DFT results

We ran Stillinger-Weber (force field) on ordered Hg0.4Zn0.6S0.2Se0.8 (space group R3m, No. 160) and found that its G_VRH is 25.70 GPa, its E_VRH is 68.04 GPa, its C11 is 106.6 GPa, its C12 is 48.91 GPa, its C13 is 42.68 GPa and its C33 is 98.58 GPa.
We ran GGA-PBEsol on Nb4Ru3PtSi8 (niobium ruthenium platinum silicide) (space group I-42m, No. 121) (on the lattice of Nb4Ni3PtSi8) and found that its density of states within about 0.4 eV of the Fermi energy is 0.674 states/eV per atom.
We ran r²SCAN on intermetallic Sc3Ru2Ga (space group P4/mmm, No. 123) (+2% biaxial strain in the (001) plane) and found that its density of states within about 0.2 eV of the Fermi energy is 0.457 states/eV per atom, its energy relative to the unstrained structure is 8.620 meV per atom and its average in-plane stress (σxx + σyy)/2 (tensile > 0) is 3.904 GPa.
In the lab, K2TeBr6 (P21/c) shows an optical gap of 2.17 eV (optical). We ran HSE on potassium hexabromotellurate (space group I4/m, No. 87) and found that its computed band gap Eg is 2.91 eV.
We ran HSE on ordered Ba0.25Sr0.75O2 (space group Fmmm, No. 69) and found that its volume per atom is 16.0 Å3/atom.
When ordered Ba0.5Ca0.5HfO3 (space group Fm-3m, No. 225) is calculated with SevenNet-l3i5 (machine-learned potential), the G_VRH is 96.56 GPa, the E_VRH is 242.1 GPa, the C11 is 331.8 GPa, the C12 is 79.83 GPa, the C44 is 80.75 GPa and the Poisson's ratio from the Hill-averaged bulk and shear moduli is 0.254.
We ran SOGGA on Bi1 Ca2 Cd1 P1 (space group Cmc21, No. 36) (remark: doubtful: it includes the strain energy of another functional's geometry) and found that its formation energy is -0.74 eV atom⁻¹.
When In2Ga3Al2Sb7 (space group R3m) is calculated with PET-OMat-S (machine-learned potential), the lowest optical phonon frequency at Γ (imaginary shown as negative) is 22.31 cm-1.
When Ti6In2C (titanium indium carbide) (space group Fm-3m, No. 225) is calculated with MACE-MPA-0 (machine-learned potential) (remark: without LO-TO splitting), the highest phonon wavenumber at q = 0 (without LO–TO splitting) is 419 cm-1.
We ran vdW-DF-cx on Hf4ZrSe8Te2 (space group P3m1) (remark: doubtful: it includes the strain energy of another functional's geometry) and found that its formation energy is -1.29 eV atom⁻¹.
When barium sulfide (space group P63/mmc, No. 194) (+2.25% shear strain between [0001] and [11-20]) is calculated with OFR2, the energy relative to the unstrained structure is 1.324 meV per atom and the τ_shear is 0.602 GPa.
When CrPt5P (chromium platinum phosphide) (space group P4/mmm, No. 123) is calculated with r²SCAN (remark: doubtful: it includes the strain energy of another functional's geometry), the formation energy is -0.40 eV atom⁻¹.
We ran GGA-PBEsol on intermetallic Ti2Cr3 (space group I4/mmm, No. 139) and found that its density of states within about 0.2 eV of the Fermi energy is 1.469 states/eV per atom.
We ran PET-OMat-S (machine-learned potential) on intermetallic Ni2PdIn2 (space group P3m1, No. 156) and found that its K0 is 106 GPa.
We ran BEEF-vdW on intermetallic Ni2Au3CuSn6 (space group P-31c, No. 163) (at 4 GPa) and found that its density of states within about 0.4 eV of the Fermi energy is 0.379 states/eV per atom.
We ran HISS on intermetallic TaMo6 (space group Fmmm, No. 69) and found that its volume per atom is 15.7 Å3/atom.
When intermetallic Zr3Fe2Cu (space group P4/mmm, No. 123) is calculated with r²SCAN, the volume per atom is 16.2 Å3/atom.
We ran r²SCAN on Ag1 Al1 Ga1 Li1 S4 (space group I-4, No. 82) and found that its G_VRH is 23.12 GPa, its E_VRH is 61.17 GPa, its C11 is 78.64 GPa, its C12 is 42.93 GPa and its C13 is 50.08 GPa.
When intermetallic Ag3LaZr2 (space group P4/mmm, No. 123) is calculated with GGA-PBEsol (remark: without LO-TO splitting), the highest phonon wavenumber at q = 0 (without LO–TO splitting) is 159 cm-1.
When Ta4FeP (tantalum iron phosphide) (space group P4/mcc, No. 124) (+2.4% biaxial strain in the (001) plane) is calculated with r²SCAN, the density of states within about 0.4 eV of the Fermi energy is 0.809 states/eV per atom, the energy relative to the unstrained structure is 23.11 meV per atom and the average in-plane stress (σxx + σyy)/2 (tensile > 0) is 9.357 GPa.
When BaPbTi2O6 (space group Pmm2) is calculated with HSE12, the computed band gap Eg is 3.69 eV.
We ran SevenNet-0 (machine-learned potential) on Al4 Ge1 Se10 Zr1 (space group Amm2, No. 38) (remark: without LO-TO splitting) and found that its highest phonon wavenumber at q = 0 (without LO–TO splitting) is 338 cm-1.
We ran r²SCAN on silver(III) oxide (space group Fdd2, No. 43) (remark: doubtful) and found that its hole effective mass (harmonic mean over directions) is 2.956 m₀.
We ran r²SCAN on YScAu2Ge2 (yttrium scandium gold germanide) (space group P3m1, No. 156) and found that its volume per atom is 19.8 Å3/atom.